Simulation summary

1. Br6KMgMn [P-31c, No. 163]: HSE06 hybrid DFT magnitude of the largest Br magnetic moment within atomic spheres 0.13 μB
2. F6GaMg [Fm-3m, No. 225]: HSE06 hybrid DFT magnitude of the largest F magnetic moment within atomic spheres 0.17 μB
3. CaNp3O12Rb2 [C2/m, No. 12]: HSE06 hybrid DFT magnitude of the largest Np magnetic moment within atomic spheres 0.96 μB
4. AgNi6S8 [R-3, No. 148]: HSE06 hybrid DFT magnitude of the largest Ni magnetic moment within atomic spheres 0.78 μB
5. Ag2F9K3Ni [P-3m1, No. 164]: HSE06 hybrid DFT magnitude of the largest Ni magnetic moment within atomic spheres 1.71 μB, magnitude of the largest Ag magnetic moment within atomic spheres 0.61 μB, magnitude of the largest F magnetic moment within atomic spheres 0.15 μB
6. AsMnO6Zn [P-31c, No. 163]: HSE06 hybrid DFT magnitude of the largest Mn magnetic moment within atomic spheres 2.69 μB, magnitude of the largest O magnetic moment within atomic spheres 0.37 μB
7. BaBiO6Pt [P312, No. 149]: HSE06 hybrid DFT magnitude of the largest Pt magnetic moment within atomic spheres 0.40 μB, magnitude of the largest O magnetic moment within atomic spheres 0.21 μB
8. Ba4Pd3NbO12 [R-3m]: HSE06 hybrid DFT magnitude of the largest Pd magnetic moment within atomic spheres 0.51 μB, magnitude of the largest O magnetic moment within atomic spheres 0.10 μB
9. Cl8CsFe2Zn [C2/m, No. 12]: HSE06 hybrid DFT magnitude of the largest Fe magnetic moment within atomic spheres 4.06 μB, magnitude of the largest Cl magnetic moment within atomic spheres 0.19 μB
10. FeMn2O4 [C2/c, No. 15]: HSE06 hybrid DFT magnitude of the largest Mn magnetic moment within atomic spheres 4.02 μB, magnitude of the largest Fe magnetic moment within atomic spheres 3.99 μB, magnitude of the largest O magnetic moment within atomic spheres 0.16 μB [lab value: FeMn2O4 (alloy, I41/amd): ordered moment 4.65 μB (for Mn, 10 K, neutron powder diffraction)]
11. Sr4BiO6 [R-3c]: HSE06 hybrid DFT magnitude of the largest O magnetic moment within atomic spheres 0.13 μB, magnitude of the largest Bi magnetic moment within atomic spheres 0.12 μB
12. NNiSr [P4_2/mmc, No. 131]: HSE06 hybrid DFT magnitude of the largest Ni magnetic moment within atomic spheres 0.72 μB, magnitude of the largest N magnetic moment within atomic spheres 0.34 μB